ordered Ga$_{0.75}$Al$_{0.25}$N [Pm, #6] | DFT-r2SCAN | volume: 11.2 Å³/atom
Ni-diopside (NiCaSi$_{2}$O$_{6}$) | DFT-HSE06 | volume: 11.0 Å³/atom [observed: volume = 10.89 Å³/atom (diffraction)]
Zr$_{2}$BaF$_{10}$ [C2/c, #15] | DFT-r2SCAN | volume: 15.4 Å³/atom [observed: volume = 14.96 Å³/atom (diffraction)]
Cd$_{5}$OS$_{4}$ [Cmc2$_{1}$, #36] | HSE06+D3 | volume: 22.4 Å³/atom
Zr$_{3}$C$_{2}$ [C2/m, #12] | DFT-r2SCAN | volume: 15.7 Å³/atom
Ca3Ga2O6 [P21/c] | DFT-HSE06 | volume: 14.0 Å³/atom
Ti$_{3}$O$_{5}$ (trititanium pentoxide) [C2/m, #12] | r²SCAN+U | volume: 11.2 Å³/atom [observed: volume = 10.93 Å³/atom (diffraction)]
Bi$_{3}$GeS$_{6}$ [Cmc2$_{1}$, #36] | r²SCAN+rVV10 | volume: 25.0 Å³/atom
BeMgO$_{2}$ [Pna2$_{1}$, #33] | DFT-r2SCAN | volume: 9.0 Å³/atom
ZrAg$_{2}$Rb$_{2}$S$_{4}$ [C222, #21] | r²SCAN+rVV10 | volume: 26.9 Å³/atom
K$_{3}$Ta$_{3}$O$_{12}$B$_{2}$ [P$\bar{6}$2m, #189] | DFT-HSE06 | volume: 13.1 Å³/atom [observed: volume = 13.02 Å³/atom (diffraction)]
Cu2HgGeTeSe3 [Cm] | r²SCAN+rVV10 | volume: 24.1 Å³/atom